First-principles data

We ran r2SCAN meta-GGA on Sr2CoRu3Si4 [P-4m2] and found that its shear modulus of elasticity is 67 GPa and its elastic modulus (E) is 159 GPa. When monoclinic GeSiTe<sub>3</sub> [P2<sub>1</sub>/c] is calculated with HSE06 hybrid DFT, the calculated minimum direct band gap is 1.74 eV and the calculated band gap including spin-orbit coupling is 1.62 eV. We ran r²SCAN+rVV10 on Dy2AuBi4 [P-4m2] and found that its shear modulus of elasticity is 27 GPa and its elastic modulus (E) is 72 GPa. When hexagonal intermetallic Y<sub>6</sub>CoBi<sub>2</sub> [P-62m] (spin-restricted) is calculated with r2SCAN meta-GGA, the crystal density is 6.69 g/cm^3, the cohesive energy per atom is 4.29 eV/atom and the electronic DOS g(E<sub>F</sub>) is 1.338 per eV per atom. We ran r²SCAN+rVV10 on the (10-11) surface of Hg5SeS4 [R3m] and found that its surface energy γ is 0.40 J/m². When hexagonal intermetallic Co<sub>5</sub>Al [P-62m] is calculated with r2SCAN meta-GGA, the total magnetic moment per atom is 1.41 μB/atom. When monoclinic lithium chromium vanadium oxide Li<sub>3</sub>Cr<sub>2</sub>VO<sub>6</sub> [C2/m] is calculated with r²SCAN+U, the formation energy from the elements is -2.43 eV/atom. When rhombohedral zirconium chloride ZrCl [R-3m] (spin-restricted) is calculated with r2SCAN meta-GGA, the volume per atom is 23.5 Å3/atom. In experiments on ZrCl (R-3m), the volume is 22.37 Å³/atom (diffraction).